Sn2SiO6 in P21212 was studied in r2SCAN+rVV10, where its ΔHf equals -2.29 eV per atom.
YFeGe in P4/nmm was studied in r²SCAN, where its ΔHf equals -0.56 eV per atom.
Within r²SCAN, Ba2SnTe3 in P-3m1 is found to have a ΔHf of -1.45 eV per atom.
Within r2SCAN+U, MnAuF3 in P4mm is found to have a ΔHf of -2.17 eV per atom.
Measurements on NbO2 (I41/a) find a formation enthalpy of -796 kJ/mol (298 K, thermochemical tables). niobium dioxide in P-4 was studied in GGA-PBEsol, where its ΔHf equals -2.49 eV per atom.
Mn2Ga6P in I4/mcm (NM calculation) was studied in r²SCAN, where its ΔHf equals 0.10 eV per atom.
TiIn2C in P4/nmm was studied in r²SCAN, where its ΔHf equals -0.47 eV per atom.
Experimentally, Sc3Si5 (AlB2 type, P6/mmm) has a formation enthalpy of -569 kJ/mol, or -0.737 eV/atom (298 K). Within r²SCAN, Sc3Si5 in Fdd2 (NM calculation) is found to have a ΔHf of -0.62 eV per atom.
Within r²SCAN, YRu2O5 in Pnma is found to have a ΔHf of -1.95 eV per atom.
Within r²SCAN, ZnScO in P4/nmm is found to have a ΔHf of -2.11 eV per atom.
Within r2SCAN+U+rVV10, KV2I6 in C2/m is found to have a ΔHf of -0.85 eV per atom.
Within r²SCAN, Ti3Mo2Mn4Al3C6 in Cmcm is found to have a ΔHf of -0.48 eV per atom.